DFT results

MgO3Zn2 (Cmc21), -1% biaxial strain in the (010) plane; PET-OMAD-S+D3(BJ) (machine-learned potential); energy difference ΔE with respect to the unstrained lattice: 1.243 meV atom⁻¹; direction-averaged in-plane stress σip (positive for tension): -1.683 GPa
SnMoS4, sheet, -1% biaxial strain in its plane; GGA-PBE; electronic density of states near the Fermi level (within about 0.2 eV): 0.359 states/eV per atom; energy difference ΔE with respect to the unstrained lattice: 2.005 meV atom⁻¹; mean in-plane stress (σxx + σyy)/2 (negative in compression): -0.933 N/m
Li2N2Th (P-3), at 6 GPa; HSEsol; calculated smallest valence-to-conduction band gap at the same k-point: 3.383 eV
LiNaS2 (P63/mmc), +1.5% biaxial strain in the (0001) plane; HSE06 hybrid DFT (remark: doubtful: it includes the strain energy of another functional's geometry); energy difference ΔE with respect to the unstrained lattice: 2.868 meV atom⁻¹
Ba2O6PbZr (P4/mmm); GGA-PBE; electron effective mass m*: 0.30 mₑ
Mo5W2 (C2/m), at 7.5 GPa; EAM (force field); average volume per atom: 15.4 Å^3/atom
CSnTi2 MAX phase; WC; average volume per atom: 14.7 Å^3/atom
Hf2NbO8Ti (C2/m); GGA-PBE; average volume per atom: 12.2 Å^3/atom
α-N4Si3, -1% uniaxial strain along [0001]; GFN1-xTB (tight binding); calculated smallest valence-to-conduction band gap at the same k-point: 4.757 eV [experiment: unstrained N4Si3 (P31c): optical gap = 5.6 eV (powder, diffuse reflectance edge)]
Re2SSe3 (P3m1); PBE+D3(BJ); average volume per atom: 18.4 Å^3/atom
half-Heusler CuMgSb (F-43m), +1.5% biaxial strain in the (001) plane, other dimensions held; GGA-PBEsol; electronic density of states near the Fermi level (within about 0.2 eV): 0.152 states/eV per atom; Fermi velocity averaged over the Fermi surface: 6.586 10⁵ m/s; energy difference ΔE with respect to the unstrained lattice: 4.394 meV atom⁻¹; direction-averaged in-plane stress σip (positive for tension): 2.398 GPa
PdSeTe (P3m1), +1% biaxial strain in the (11-20) plane; PBE+D3(BJ); average volume per atom: 21.7 Å^3/atom
CuLaOSe (P4/nmm), +2% biaxial strain in the (110) plane; GGA-PBE; cell parameter a: 4.086 Å; cell parameter along the c axis: 9.019 Å; mass per unit volume: 6.563 g/cc; nearest-neighbor distance averaged over all atoms: 2.467 Å; distance from selenium to the closest atom in its first coordination shell: 2.542 Å; longest Se bond length in the first coordination shell: 2.542 Å [experiment: unstrained CuLaOSe (P4/nmm): a = 4.066, c = 8.812 Å]
CaF12Pt2Zn (P-1); PET-MAD-S 1.6 (machine-learned potential); GH: 20.41 GPa; isotropic Young's modulus in the Voigt–Reuss–Hill (VRH) scheme: 50.23 GPa; ν_VRH: 0.231; polycrystalline longitudinal sound velocity: 3.210 km s⁻¹; vt (polycrystal): 1.899 km s⁻¹; Debye temperature ΘD from the average sound velocity: 264.5 K
AgAu2CuSn2 (Cmcm), +2.4% biaxial strain in the (001) plane, other dimensions held; r2SCAN meta-GGA (remark: doubtful); energy difference ΔE with respect to the unstrained lattice: 13.68 meV atom⁻¹
Co3Fe2Ni3 (Pmmm), +4.5% biaxial strain in the (001) plane, other dimensions held; SevenNet-0 (machine-learned potential); energy difference ΔE with respect to the unstrained lattice: 47.92 meV atom⁻¹; direction-averaged in-plane stress σip (positive for tension): 14.48 GPa